- monoclinic Ga3TeSe2 [Cm], biaxially strained by -2.4% in the (001) plane: PBE+D3(BJ) (remark: doubtful) electron effective mass m* 0.26 m0
- In2GaAs3 [I-4m2], -0.8% biaxial strain in the (001) plane: PBE strain energy per atom 1.010 meV atom⁻¹, average in-plane stress (tensile positive) -0.650 GPa
- stannite copper manganese tin sulfide [I-42m]: PBEsol net spin moment 0.60 μB/atom [experiment: saturation moment per atom 0.5875 μB (in a saturating field, 1.4 K, vibrating-sample magnetometry)]
- orthorhombic ordered Ga0.4Al0.6P0.4As0.6 [Imm2]: revPBE calculated direct band gap 1.442 eV
- hexagonal AgI (silver monoiodide) [P63mc], initialized in the P63mc phase: HSE06@PBE calculated direct band gap 2.402 eV [experiment: AgI (wurtzite, P63mc): band gap 2.8 eV (300 K)]
- tetragonal Hf2Rh [I4/mcm], biaxially strained by +2% in the (100) plane: PBEsol mean atomic volume 19.2 Å³ per atom
- HfVSe4 [Pc], -0.75% biaxial strain in the (001) plane: SevenNet-l3i5 (machine-learned potential) mean atomic volume 22.1 Å³ per atom
- tetragonal BaYCu2O5 [P4/mmm], biaxially strained by -2.25% in the (001) plane: PBEsol density of states within about 0.2 eV of the Fermi energy 0.473 states/eV per atom
- Ru4GeSn [P-6m2]: PBEsol calculated density 11.22 g/cm³, average nearest-neighbor distance 2.538 angstrom, cell parameter a 4.398 angstrom, length of lattice vector c 5.262 angstrom, Ru-site bond distance averaged over the first neighbor shell 2.785 angstrom
- In3PAs2 [P3m1], +2% uniaxial strain along [0001], other dimensions held: GFN1-xTB (tight binding) (remark: without LO-TO splitting) highest optical phonon frequency at Γ 319 1/cm
- tetragonal Pb2FeNbO6 [P4/mmm], uniaxial [001] strain of -0.8%: PBEsol density of states within about 0.2 eV of the Fermi energy 0.334 states/eV per atom, DOS spin polarization near E_F -49.07 %, maximum site-projected spin moment 2.880 Bohr magnetons, strain energy per atom 0.525 meV atom⁻¹, uniaxial stress σ (positive in tension) -1.158 GPa [experiment: unstrained PbFe0.5Nb0.5O3 (alloy, rhombohedral perovskite, R3): ordered moment 2.55 μB (polycrystal, for Fe, 4.2 K, neutron diffraction)]
- tetragonal ordered ZnS0.5Se0.5 [P-4m2]: vdW-DF-C09 bulk modulus 77 GPa
- PtCu5 [P4/mmm]: MACE-MPA-0 (machine-learned potential) (remark: doubtful: it relaxed to a cell whose proportions differ from the given one's by over 8%) mean atomic volume 12.7 Å³ per atom
- hexagonal Ta2NbN3 [P-62m], uniaxial [0001] strain of +1%: SevenNet-l3i5 (machine-learned potential) strain energy per atom 1.726 meV atom⁻¹, uniaxial stress σ (positive in tension) 4.755 GPa
- monoclinic Pb3Ge5 [Pm]: PBE bulk modulus 40 GPa
- tetragonal PbTi2SiO6 [P4mm]: HSE06 calculated direct band gap 1.913 eV
- tetragonal Ba2HfO4 [I4/mmm], uniaxial [001] strain of -1%: PET-OMat-S (machine-learned potential) min. optical phonon freq. at Γ (imag. as negative) 84.87 1/cm
- orthorhombic TiNb [Cmmm], biaxially strained by +3% in the (010) plane: PBE cell parameter a 3.360 angstrom, cell parameter along the b axis 4.466 angstrom, length of lattice vector c 4.781 angstrom, calculated density 6.518 g/cm³, average nearest-neighbor distance 2.794 angstrom, minimum first-shell coordination distance d_min of Ti 2.794 angstrom
- cubic BN (boron nitride) [F-43m], uniaxial [111] strain of +1.5%: PBEsol cell parameter a 3.620 angstrom, calculated density 3.475 g/cm³, average nearest-neighbor distance 1.562 angstrom, minimum first-shell coordination distance d_min of B 1.562 angstrom, largest B–ligand distance in the first coordination shell 1.583 angstrom, mean transverse strain ε_trans -0.109 % [experiment: BN (zinc blende, F-43m): a = 3.615 Å (high-pressure form); unstrained BN (zincblende, F-43m): density 3.45 g/cm³ (298 K)]
- Ge2SSe, sheet, +0.5% uniaxial strain in its plane, at right angles to a shortest lattice vector: PBEsol calculated direct band gap 1.110 eV
- monoclinic GaAl5N6 [Pm]: PBE (remark: doubtful) hole conductivity effective mass (directional harmonic mean) 0.650 m0
- Sn2SSe [P21/c]: PBE (remark: doubtful: it includes the strain energy of another functional's geometry) relative energy vs. Pmn21 ordering 0.090 meV atom⁻¹
- cubic ordered Sn0.5Si0.5O2 [F-43m]: r2SCAN mean atomic volume 22.2 Å³ per atom
- HgSbNI2 [Amm2]: rev-vdW-DF2 calculated density 5.890 g/cm³, average nearest-neighbor distance 2.395 angstrom, cell parameter a 4.055 angstrom, length of lattice vector c 7.527 angstrom, Sb-site bond distance averaged over the first neighbor shell 1.847 angstrom